DFT results

GaRhO3 [P63/mmc] by DFT (r2SCAN) → decomposition energy (negative if stable) -12 meV per atom
CuLiS$_{4}$ [P2$_{1}$/c, no. 14] by DFT (r2SCAN) → lowest of the three principal plasma energies 3.13 eV, flat-surface solar absorptance 56 %, plasmonic FOM (−Re ε/Im ε) at 633 nm 0.19, reflectance R at λ = 633 nm 23 %, visible light transmittance of a film 10 nm thick 85 %, polarised reflectance contrast ΔR at 633 nm 18 points
rhombohedral GeSe [R3m, no. 160] by HSE06 with spin-orbit coupling → computed VBM–CBM gap 0.49 eV [experiment: GeSe (Pnma): band gap 1.0 eV (single crystal, optical absorption)]
BiCa$_{5}$Sb$_{2}$ [I4/mcm, no. 140] by r2SCAN+rVV10 → cell volume per atom 30.7 Å³/atom